Calculated properties

MS2 gives the (0001) alpha-quartz GeO2 surface (9.4 Å film) an ionization potential (IP) of 8.32 eV.
GGA-PBEsol predicts that rock-salt CNb (Fm-3m) has a formation energy from the elements of -0.64 eV per atom. In the lab, CNb (Fm-3m) shows a formation enthalpy of -138.2 kJ/mol (NaCl type).
GGA-PBEsol gives Co2Sb (P4/nmm) (remark: without LO-TO splitting) an ω_max(Γ) of 254 1/cm.
r²SCAN gives the (110) CoGa2Ru surface (P4/mmm) (8.2 Å film) a vacuum work function of 4.84 eV.
GGA-PBEsol gives a neutral zinc-on-vanadium antisite in VZn3 (Pm-3m) (32-atom cell) an average displacement of first-nearest-neighbor atoms away from the defect site of 0.017 Å and a largest displacement of a host atom of 0.017 Å.
r²SCAN gives the (100) Ge2Ru2Th surface (I4/mmm) (6.4 Å film) an electronic DOS in a window of about ±0.2 eV centered on the Fermi energy of 0.804 states/eV per atom.
PBE+D3(BJ) predicts that substitutional tungsten on the molybdenum site (site 2 of 2) in Mo3NbSe8 (Imm2) (1 in 6) (remark: doubtful: the average over energy may be far from the value at the Fermi level itself, and can even change the other way) has an electronic DOS in a window of about ±0.4 eV centered on the Fermi energy of 0.273 states/eV per atom.
DFT-LDA predicts that the (100) AlMnY surface (P4/nmm) (10.5 Å film) (remark: doubtful: it includes the strain energy of another functional's geometry) has a surface energy of 1.68 J m-2.
PET-OMAD-S (machine-learned potential) gives a neutral molybdenum-on-germanium antisite in GeMoSi (I4mm) (27-atom cell, from the pure elements) an E_f of 2.02 eV.
WC predicts that a neutral Al-on-As antisite (next to 5 Al and 1 Ga) in GaAl3As4 (P2/m) (32-atom cell, from the pure elements) (remark: doubtful: it includes the strain energy of another functional's geometry) has an E_f of 1.30 eV.
vdW-DF-cx predicts that the (111) facet of awaruite (FeNi3) (4.1 Å film) (remark: doubtful: it includes the strain energy of another functional's geometry) has a surface energy of 2.86 J m-2.
GGA-PBE gives the (100) GeSi surface (Iba2) (13.5 Å film, hydrogen-capped) (remark: doubtful: it includes the strain energy of another functional's geometry) a surface energy referenced to the bulk and molecular H2 of 0.211 J m-2.
GGA-PBE gives Be3SSe2TeZn (Cm) a static k value of 9.0.
r²SCAN gives the (001) MgO surface (12.5 Å film) an ionization potential (IP) of 5.45 eV. Experimentally, MgO (Fm-3m) has an ionisation energy of 6.7 eV (MIES).
r²SCAN+rVV10 gives InN4ScZr2 (R3m) an electronic DOS in a window of about ±0.4 eV centered on the Fermi energy of 0.162 states/eV per atom.
GGA-PBEsol gives the (001) scheelite LaNbO4 surface (11.7 Å film) an EA of 3.03 eV.
GGA-PBEsol predicts that a (101) film of BaMn2P2 (about 11 Å thick, with As for the outermost P) has an electronic DOS in a window of about ±0.2 eV centered on the Fermi energy of 0.710 states/eV per atom, a degree of spin polarisation around EF of -36.35 % and a highest spin moment of any atom of 2.679 μ_B.
PBE+D3(BJ) predicts that the (11-20) Cs2O surface (R-3m) (12.8 Å film) (remark: doubtful: it includes the strain energy of another functional's geometry) has a surface energy of 0.24 J m-2.
GGA-PBE predicts that NbAu (Pm-3m) has an average volume per atom of 18.2 Å³/atom.
GGA-PBEsol gives the (100) HfO2 surface (P42/nmc) (8.9 Å film) a surface energy of 1.64 J m-2.
GGA-PBE gives substitutional hafnium on the tantalum site in CrO4Ta (Cmmm) (1 in 4) (remark: doubtful) a substitutional energy of -1.43 eV.
DFT-LDA predicts that substitutional boron in Si (1 in 54) (remark: doubtful: it includes the strain energy of another functional's geometry) has a substitutional energy of 0.81 eV.
GGA-PBE predicts that NiRu (R-3m) has a unit-cell parameter a of 2.620 Å, a c-axis length of 12.60 Å, a calculated density of 10.62 g cm⁻³, a mean nearest-neighbour (NN) spacing of 2.588 Å and a minimum distance between any two atoms of 2.588 Å.
TPSS predicts that the (010) surface of Ge2STe (Cm) (6.0 Å film) has a theoretical band gap Eg of 0.60 eV.
revPBE gives a 2D form of Ga5InSSe3Te2 (remark: doubtful) an ionization potential (IP) of 5.43 eV.
GGA-PBEsol predicts that the (11-20) surface of CdZnTe2 (R3m) (9.0 Å film) (remark: doubtful: it includes the strain energy of another functional's geometry) has a surface energy of 0.27 J m-2.
GGA-PBEsol predicts that the (11-20) surface of CaCdAsBr (P-6m2) (7.2 Å film) has an EA of 2.83 eV.
GGA-PBEsol predicts that NiSn2Zn (P-3m1) has a lowest q = 0 optical phonon frequency ν_opt (minus sign if imaginary) of 120.5 1/cm.
GGA-PBEsol gives a slab cut parallel to the (001) plane of Fe (about 10 Å thick, with Co for the outermost Fe) an electronic DOS in a window of about ±0.2 eV centered on the Fermi energy of 0.999 states/eV per atom, a degree of spin polarisation around EF of -13.25 % and a highest spin moment of any atom of 2.535 μ_B.
GGA-PBE gives the (10-10) NiPtTe2 surface (P-3m1) (3.6 Å film) an electronic DOS in a window of about ±0.2 eV centered on the Fermi energy of 0.490 states/eV per atom.
GGA-PBE gives rutile IrO2 (remark: doubtful: it includes the strain energy of another functional's geometry) a formation energy from the elements of -0.78 eV per atom. Measurements on IrO2 (P42/mnm) find a formation enthalpy of -243 kJ/mol (298 K, Barin thermochemical tables).
DFT-LDA predicts that the (100) Ta2W surface (Fmmm) (6.4 Å film) has a vacuum work function of 3.59 eV.